| Crystal | Symmetry | System | measured | Method | Remark | Result |
|---|---|---|---|---|---|---|
| Ba6CuAg | P-31c, #163 | - | - | DFT (r2SCAN) | - | plasma energy ħω_p (r2SCAN) 1.63 eV; 300 K resistivity of 8-nm-wide square nanowires calculated with the r²SCAN functional 145.5 μΩ-cm; phonon-limited resistivity at 77 K from the Ziman formula (r2SCAN) 40.04 μΩ-cm; electron mean free time in the Drude model at 300 K 11.1 fs; temperature coefficient of resistivity (TCR) due to electron-phonon scattering at 300 K, calculated with r2SCAN 0.336 % per K; resistivity ratio of the least conductive to the most conductive direction at the r2SCAN level 1.90 |
| Pu2Ga | P63/mmc | - | - | DFT (r2SCAN) | - | enthalpy of formation -0.41 eV/atom |
| Mg4W2O9 | C2/c, #15 | - | - | r2SCAN+U with independent particles and r2SCAN+U's gap | - | polarization-dependent absorption edge shift 0.26 eV; ε∞ (IPA) 4.22; linear absorption coefficient at a wavelength of 589 nm 5.29 per μm |
| Sc3AsSe2 | C2/c, #15 | - | - | DFT (r2SCAN) | - | G-modulus 53 GPa; Young's modulus 133 GPa |
| Fe9O10 | P-1, #2 | gap: own, wavelength: 700, thickness: 200 | - | r2SCAN+U with independent particles and r2SCAN+U's gap, where absorption reaches 1 per μm | by direct transitions alone, 0.13 eV above the indirect gap | threshold energy hν for an absorption coefficient of 1 per micron 1.30 eV |
| RbAgCl4 | C2/c, #15 | - | - | a model fitted to full electron-phonon transport (PBEsol, on bands fitted to HSE06's) | - | peak directionally averaged thermoelectric power factor for electrons, predicted by a model fit to full matrix elements 1.2 μW/(cm K²) |
| ScTiN2 | C2/m, #12 | - | - | DFT (r2SCAN) | - | enthalpy of formation -2.05 eV/atom |
| Sr3WN3 | P63/m | (10-10) surface | - | DFT (r2SCAN) | - | surface formation energy 0.74 J/m2 |
| Mg3NiO4 | Pm-3m | - | - | DFT (r2SCAN) | - | density 4.42 g/cm^3; energy relative to the most stable decomposition products -10 meV per atom; E_coh per atom 5.18 eV/atom |
| monoclinic strontium orthosilicate | - | - | - | DFT (r2SCAN) | - | net magnetic moment μ 0.00 Bohr magnetons per atom |
| Li2Ta3N5 | C2/m, #12 | - | - | DFT (r2SCAN) | - | G-modulus 173.9 GPa; Young's modulus 424 GPa |
| (31-4)-oriented Lu2ZrO5 surface | C2/c, #15 | - | - | DFT (r2SCAN) | - | surface formation energy 1.39 J/m2 |
| Ti6O | P-31c, #163 | - | - | DFT (r2SCAN) | - | G-modulus 30 GPa; Young's modulus 84 GPa |
| Ba2ZnAs2 | Ibam | - | - | harmonic phonons in HSE06 (as a correction to r2SCAN's) | - | average phonon frequency (HSE06) 109 cm-1; zero-point vibrational energy calculated with HSE06 20.3 meV per atom; HSE06-calculated lowest vibrational frequency among modes that double the unit cell (negative for an unstable mode) 32 cm-1; maximum phonon frequency (HSE06) 204 cm-1; HSE06-calculated single-axis √⟨u²⟩ of Zn at T = 0 K 0.0476 Å |
| NdCdGa | P63mc, #186 | - | - | DFT (r2SCAN) | - | density 7.51 g/cm^3; energy relative to the most stable decomposition products 3 meV per atom; electronic DOS g(EF) 0.12 per eV per atom |
| α-iron(III) fluoride | - | - | bulk modulus 12 GPa (powder, high-pressure energy-dispersive X-ray diffraction) | r2SCAN+rVV10 | - | incompressibility 32 GPa |